Computed values

rhombohedral MgTi(BO3)2 (R-3) by HSE06 -> atomic volume 9.1 Å³/atom
rhombohedral manganese uranium oxide (MnUO4) (R-3m) by r2SCAN+rVV10 -> atomic volume 11.7 Å³/atom [lab value: MnUO4 (Imma): volume 13.06 Å³/atom (diffraction)]
rock-salt MnN (Fm-3m), double counting: fixed, kelvin: 600 by PBEsol+DMFT at 600 K with a fixed double counting, paramagnetic -> theoretical paramagnetic-phase band gap from dynamical mean-field theory 0.0 eV, largest persistent on-site moment along one axis in the paramagnetic DMFT solution 3.4 μ_B, largest equal-time local moment ⟨m_z²⟩^(1/2) from dynamical mean-field theory (DMFT) 3.63 μ_B
cubic Co2GeO4 (Fd-3m) by GGA-PBE -> theoretical bandgap 0.00 eV [lab value: band gap 3.16 eV (diffuse reflectance)]
orthorhombic PClF2 (Pnma) by r2SCAN+D4 -> theoretical smallest direct band-gap energy Eg,dir 5.23 eV
orthorhombic vanadium nickel silicide (VNi2Si2) (Immm) by r²SCAN -> maximum magnetic moment on an individual atom 1.75 μ_B, spontaneous magnetization 0.00 T, unsigned degree of spin polarisation at EF 0.0 %, ferromagnetic stabilization energy relative to the lowest competing magnetic order -5 meV per magnetic atom
cubic Cs-K-Bi compound CsK2Bi (Fm-3m) by HSE06 -> theoretical smallest direct band-gap energy Eg,dir 0.93 eV
tetragonal lanthanum silicide (La5Si3) (I4/mcm) by GGA-PBE -> E_form -0.60 eV per atom